Calculated properties

compound & space group & case & method & mean atomic volume [Å³ per atom] & experiment \\
\hline
orthorhombic Cs₂ZnCl₃F₂ & Amm2, orthorhombic & - & r2SCAN+SOC & 27.1 & - \\
orthorhombic Ti₅W & Cmmm, orthorhombic & - & HSE06 hybrid DFT & 17.0 & - \\
A15 Mo₃Pt & Pm-3n, cubic & - & r2SCAN meta-GGA & 15.5 & volume 15.50 Å³/atom (diffraction) \\
Ti3W3Al2C4 & P3m1 & - & PET-MAD-S 1.6 (machine-learned potential) & 12.3 & - \\
orthorhombic Ga₂Se₃ & Imm2, orthorhombic & - & AM05 & 25.6 & Ga2Se3 (Cc): volume 24.56 Å³/atom (diffraction) \\
VWPt2 & Cmmm & - & TPSS & 14.7 & - \\
tetragonal ordered Mg₀.₅Cd₀.₂₅Zn₀.₂₅O & P-4m2, tetragonal & biaxial ε∥ = +1%, (001) plane & MACE-MPA-0 (machine-learned potential) & 13.4 & - \\
rhombohedral Al₆WO₁₂ & R-3, rhombohedral & - & DFT (PBEsol) & 9.1 & - \\
orthorhombic VPt₅ & Cmmm, orthorhombic & - & DFT (PBEsol) & 14.6 & - \\
hexagonal KO & P6₃/mmc, hexagonal & - & DFT (PBEsol) & 17.6 & KO (Cmce): volume 19.10 Å³/atom (diffraction) \\
MgAl2S4 & R-3m & - & r2SCAN+D3(BJ) & 20.3 & MgAl2S4 (Pnma): volume 19.10 Å³/atom (diffraction) \\
monoclinic Na₂Cu₂TiTe₄ & C2/m, monoclinic & - & BEEF-vdW & 25.4 & - \\
rhombohedral ordered RbTa₀.₅Nb₀.₅O₃ & R3m, rhombohedral & - & DFT-LDA & 12.7 & - \\
trigonal In₂Al₄P₃Bi₃ & P3m1, trigonal & - & r2SCAN meta-GGA & 27.7 & - \\
monoclinic LiNb₃O₈ & C2/c, monoclinic & - & HSE06 hybrid DFT & 11.5 & LiNb3O8 (P21/c): volume 11.40 Å³/atom (diffraction) \\
orthorhombic GeMo₃C₃Sn & Amm2, orthorhombic & - & HSE06 hybrid DFT & 15.5 & - \\
monoclinic KHO & P2₁, monoclinic & - & r2SCAN meta-GGA & 13.6 & KHO (P21/c): volume 14.04 Å³/atom (diffraction) \\
hexagonal Ba₂AgAuAs₂ & P-6m2, hexagonal & - & r2SCAN meta-GGA & 27.7 & - \\
rhombohedral Zr₂Pt₃Al & R-3m, rhombohedral & - & HSE12s+SOC & 16.8 & - \\
trigonal InSnTe₃ & P-31m, trigonal & - & rVV10 & 35.5 & - \\
trigonal CaSn₂ & P-3m1, trigonal & +3% uniaxial strain parallel to [11-20] & HISS & 30.7 & - \\
rhombohedral Au₂Ag₂SnSb & R3m, rhombohedral & - & PET-OMAD-S (machine-learned potential) & 22.0 & - \\
rhombohedral Cs₄PI & R-3m, rhombohedral & - & PET-OMat-S (machine-learned potential) & 59.0 & - \\
monoclinic Sr₂N₂Cl & C2/c, monoclinic & biaxial ε∥ = -2%, (001) plane & DFT (PBEsol) & 18.7 & - \\